Simulation summary

| Compound | Space group | Case | Functional | Remark | Result | experimental value |
|---|---|---|---|---|---|---|
| ordered Mg₀.₂₅Zn₀.₇₅O | P3m1 | (0001) plane strained biaxially by -2% | PBEsol | - | E_strain 6.714 meV per atom; direction-averaged in-plane stress σip (positive for tension) -4.435 GPa | - |
| CrI₃ | - | 2D form | LDA | - | magnetic moment per atom 0.75 μ_B/atom | - |
| YIr | Pm3̄m | cell parameters taken from LuIr | rVV10 | doubtful: differences from other cells or methods may come from unequal k-meshes, smearings or other settings | elastic stiffness coefficient c11 88.54 GPa; elastic stiffness coefficient c12 207.5 GPa | - |
| InBSb₂ | P3m1 | (112̄0) plane strained biaxially by +1.6% | PBEsol | - | average DOS within approximately ±0.2 eV of the Fermi level 0.284 states/eV per atom; ⟨vF⟩ 5.019 10⁵ m/s; E_strain 4.069 meV per atom; direction-averaged in-plane stress σip (positive for tension) 1.625 GPa | - |
| SnSi₅C₆ | Cm | (001) plane strained biaxially by +1.2% | PBEsol | - | mh* (harmonic average over directions) 0.533 m0; E_strain 4.011 meV per atom; direction-averaged in-plane stress σip (positive for tension) 4.699 GPa | - |
| Cd₂HfPbO₆ | I4/m | - | HSE06@PBE | - | theoretical min. direct gap 2.143 eV | - |
| SiO2 | P3121 | - | HSE06+D4 | - | theoretical energy band gap 7.85 eV | band gap = 9.0 eV (quartz, approximate) |
| w-BN | P63mc | - | HSE06@PBE | - | theoretical min. direct gap 10.10 eV | BN (hexagonal (layered), P63/mmc): smallest direct gap = 6.42 eV (film, 300 K, photocurrent excitation spectroscopy) |
| YAl₂Si₂ | P3̄m1 | - | optB88-vdW | - | minimum optical phonon frequency ω_min at the Γ point (imaginary modes negative) 146.2 cm^-1 | - |
| ordered Ge₀.₂Si₀.₈C | I4̄m2 | - | TASK | - | theoretical energy band gap 2.01 eV | - |
| YAlO3 | Imma | +1% biaxial strain in the (001) plane | HSE06@PBE | - | theoretical min. direct gap 6.346 eV | - |
| SrC₂ | C2/c | cell parameters taken from CaC₂ | HSE06 | - | theoretical energy band gap 2.76 eV | - |